DFT results

Q: What does BLYP give for a (110)-oriented surface of bcc Fe (4.0 Å thick film)?
A: The calculated VBM–CBM gap is 0.00 eV.
As measured, bulk Fe (Im-3m) has a band gap of 0 eV (a metal, no gap).

Q: What does WC give for Pb₄STe₃ (Pm3̄m, #221)?
A: The calculated VBM–CBM gap is 0.00 eV.

Q: What does AM05 give for Al₅As₄GaSb₂ (P1, #1)?
A: The calculated VBM–CBM gap is 1.05 eV.

Q: What does HSE06@PBE give for AlBN₂ (Cm, #8)?
A: The calculated VBM–CBM gap is 4.26 eV.

Q: What does DFT (r2SCAN) give for the (100) surface of KAuS (Cmcm) (6.3 Å film)?
A: The calculated VBM–CBM gap is 2.49 eV.

Q: What does DFT-PBEsol give for a (101̄0)-oriented surface of MgNi₂O₃ (P3̄m1, #164) (10.3 Å thick film) (remark: doubtful)?
A: The calculated VBM–CBM gap is 0.00 eV.

Task: estimate the HSE06@PBE result for Cl₃CsGe (P2₁/m, #11).
Answer: calculated VBM–CBM gap 4.68 eV

Task: estimate the HSE06@PBE result for AlInS₃ (R32, #155).
Answer: calculated VBM–CBM gap 2.22 eV

Q: What does HSE06@PBE give for a sheet of Bi₂Sb₂SeTe₅ (C2/m, #12) (1L)?
A: The calculated VBM–CBM gap is 1.10 eV.

Q: What does DFT (LDA) give for the (010) surface of Bi2Sb2Se3Te3 (C2/m) (8.4 Å film)?
A: The calculated VBM–CBM gap is 0.62 eV.

Task: estimate the DFT-PBE result for a (100) film of AsBeLi (ca. 9 Å thick, in the ordered crystal's own setting, outermost Li sites occupied by In).
Answer: calculated VBM–CBM gap 0.00 eV

Task: estimate the PBEsol+D3(BJ) result for S₃Sn₂Te (P2₁/m, #11).
Answer: calculated VBM–CBM gap 0.00 eV

Q: What does DFT-PBEsol give for a (010)-oriented surface of CaH₄Sr (Pmc2₁, #26) (20.8 Å thick film)?
A: The calculated VBM–CBM gap is 2.77 eV.

Task: estimate the HSE06@PBE result for a sheet of Ga₃SSe₂.
Answer: calculated VBM–CBM gap 3.08 eV

Task: estimate the DFT-PBE result for a (110) film of O₂Si (around 12 angstroms thick, outermost oxygen swapped out for selenium).
Answer: calculated VBM–CBM gap 0.00 eV

Q: What does hybrid DFT (HSE06) give for a sheet of SnSb2S2Te2 (R3m) (1 layer)?
A: The calculated VBM–CBM gap is 0.65 eV.

Task: estimate the DFT (LDA) result for a (0001) film of Ge₂Ta (around 9 angstroms thick, outermost germanium swapped out for silicon).
Answer: calculated VBM–CBM gap 0.00 eV

Task: estimate the DFT-PBEsol result for HgMg₃O₆Zn₂ (C2, #5).
Answer: calculated VBM–CBM gap 0.94 eV

Task: estimate the DFT-PBE result for the (001) surface of tetragonal WSi2 (I4/mmm) (11.7 Å film).
Answer: calculated VBM–CBM gap 0.00 eV
Measurements on WSi2 (hexagonal, P6222) find a band gap of 0.4 eV (film, resistivity vs temperature).

Task: estimate the revPBE result for a (100)-oriented surface of Ag₃Sn (Pmmn, #59) (9.6 Å thick film).
Answer: calculated VBM–CBM gap 0.00 eV
Measurements on bulk Ag3Sn (Pmmn) find a band gap of 0 eV (a metal, no gap).

Q: What does PBE0@PBE give for orthorhombic GeN₂Zn (Pna2₁, #33)?
A: The calculated VBM–CBM gap is 3.95 eV.
Measurements on it find a band gap of 3.2 eV.

Q: What does HSE06@PBE give for Al₄As₅Ga (Imm2, #44)?
A: The calculated VBM–CBM gap is 2.07 eV.

Task: estimate the DFT-PBEsol result for Pb₂Pd (I4/mcm, #140).
Answer: calculated VBM–CBM gap 0.00 eV
Measurements on it find a band gap of 0 eV (a metal, no gap).

Q: What does DFT (r2SCAN) give for alpha-cristobalite GeO₂ (P4₁2₁2, #92)?
A: The calculated VBM–CBM gap is 3.87 eV.
As measured, GeO2 (rutile, P42/mnm) has a band gap of 4.68 eV.